According to DFT-PBEsol, BaAg2As2 (I4/mmm) (on the lattice of BaPd2As2) has a lowest optical phonon frequency at Γ (imaginary shown as negative) of -66.74 1/cm.

At the DFT-PBE level, C3 Nb2 Ta1 (No. 164) (in the Hf2TaC3 lattice) shows a near-Fermi-level density of states (DOS, window half-width ≈ 0.2 eV) of 0.342 states/eV per atom.

In experiments on PtGa (P213), the formation enthalpy is -114.6 kJ/mol (298 K, direct synthesis calorimetry). According to DFT-PBE, B20 PtGa (remark: doubtful: it includes the strain energy of another functional's geometry) has a ΔHf of -0.61 eV per atom.

According to DFT-r2SCAN, Mo1 N1 Ti1 (No. 109) has a ΔHf of -0.91 eV per atom.